Simulation summary

compound & symmetry & case & method & remark & ionization energy [eV] & measured \\
\hline
3R-MoSe$_2$ & R3m & free-standing 2D crystal, 2-layer-thick film & HSE06@PBE & doubtful & 5.21 & - \\
Sc$_2$O$_3$ (100) surface & C2/m & 22.6 Å thick & PW91 & - & 6.56 & - \\
HfSiO$_4$ (110) surface & F-43m & 8.7 Å thick & PBE0@PBE & - & 7.56 & - \\
gamma-CuCl (110) surface & - & 5.6 Å thick & PBEsol & - & 5.35 & - \\
alpha-SnSe & - & free-standing 2D crystal, number of layers: 1 & optB88-vdW & - & 4.76 & SnSe (orthorhombic (GeS-type, Pnma)): ionisation energy = 4.92 eV ((100) face, XPS secondary cut-off) \\
InP (110) surface & - & 4.2 Å thick & PBE & - & 5.40 & ionisation energy = 5.69 eV ((110) face, photoelectric threshold) \\
HgI2-type ZnCl$_2$ & - & free-standing 2D crystal, 5-layer-thick film & PBE+D3 & - & 7.66 & - \\
Bi$_2$O$_2$S (101) surface & I4/mmm & 11.1 Å thick & PBE & - & 4.78 & - \\
Na2SeO4 & Fddd & (010) surface, 5.2 Å film & r2SCAN & - & 7.23 & - \\
ordered In$_{0.25}$Ga$_{0.5}$Sc$_{0.25}$N (11-20) surface & P3m1 & 5.0 Å thick & LDA & - & 4.96 & - \\
CdZnTe2 & R3m & (11-20) surface, 9.0 Å film & revPBE & - & 5.21 & - \\
ordered Ba$_{0.5}$Sr$_{0.5}$FI (010) surface & P2$_1$/m & 9.1 Å thick & PBEsol & - & 5.96 & - \\